We ran DFT-LDA on CoAuCuSn3 (P-3m1) (remark: doubtful: it includes the strain energy of another functional's geometry) and found that its formation energy is -0.2 eV per atom.
We ran WC on CsCl2 (C2/m) (remark: doubtful: it includes the strain energy of another functional's geometry) and found that its formation energy is -1.4 eV per atom.
When Au2BrI (P42cm) is calculated with HSE06+D3(BJ) (remark: doubtful: it includes the strain energy of another functional's geometry), the formation energy is -0.2 eV per atom.
We ran WC on LaSc3As4Te4 (Pm) (remark: doubtful: it includes the strain energy of another functional's geometry) and found that its formation energy is -1.1 eV per atom.
When Ca3CuIn3Si2 (P-62m) is calculated with r2SCAN+D3(BJ) (remark: doubtful: it includes the strain energy of another functional's geometry), the formation energy is -0.5 eV per atom.
We ran PET-OMat-S (machine-learned potential) on Cs4CrSe3S (Cm) and found that its formation energy is -1.0 eV per atom.
When BaCa2Ti3F18 (Immm) is calculated with r2SCAN meta-GGA, the formation energy is -3.9 eV per atom.
When CsY2TlSe4 (P-6m2) is calculated with r2SCAN meta-GGA, the formation energy is -1.8 eV per atom.
We ran rev-vdW-DF2 on Hf3TiSe8 (R-3m) and found that its formation energy is -1.3 eV per atom.
We ran r2SCAN meta-GGA on IrGe (Pnma) and found that its formation energy is -0.4 eV per atom. In experiments on it, the formation enthalpy is -66.2 kJ/mol (by direct synthesis calorimetry).
When YZrCu4Si4 (P4/mmm) is calculated with DFT (PBEsol), the formation energy is -0.6 eV per atom.
We ran r2SCAN meta-GGA on Cr2Ti4TaNbN8 (C2/m) and found that its formation energy is -1.4 eV per atom.
When Sr4Ca4Mg3Ag (P1) is calculated with r2SCAN meta-GGA, the formation energy is 0.0 eV per atom.
We ran PET-MAD-S 1.6 (machine-learned potential) on SrYSb (I4/mmm) and found that its formation energy is -1.0 eV per atom.
When Hf5ZrCoIn2 (Amm2) is calculated with DFT (PBEsol), the formation energy is -0.3 eV per atom.
When TaMoRuCo5 (Amm2) is calculated with DFT (PBEsol), the formation energy is -0.2 eV per atom.
When BaNiSnGe2 (I4mm) is calculated with BEEF-vdW (remark: doubtful: it includes the strain energy of another functional's geometry), the formation energy is -0.4 eV per atom.
We ran HSE06+D3(BJ) on a sheet of Pt4S3Se3Te2 (Cm) (1 layer) (remark: doubtful: it includes the strain energy of another functional's geometry) and found that its formation energy is -0.3 eV per atom.
We ran r2SCAN+D3(BJ) on NbV3Te8 (R-3m) and found that its formation energy is -0.4 eV per atom.
When MgCd3SSe3 (Pm) is calculated with PET-OMAD-S (machine-learned potential), the formation energy is -0.7 eV per atom.
We ran DFT (PBEsol) on BaIrO3 (C2/c) and found that its formation energy is -1.7 eV per atom.
When Pb2SSe (Pmn21) is calculated with r2SCAN meta-GGA, the formation energy is -0.7 eV per atom.
When Ti5TaIn4 (P4/mmm) is calculated with r2SCAN meta-GGA, the formation energy is -0.2 eV per atom.
We ran HSE06 hybrid DFT on Ti8Ge4AlSnPb2 (C2/m) and found that its formation energy is -0.2 eV per atom.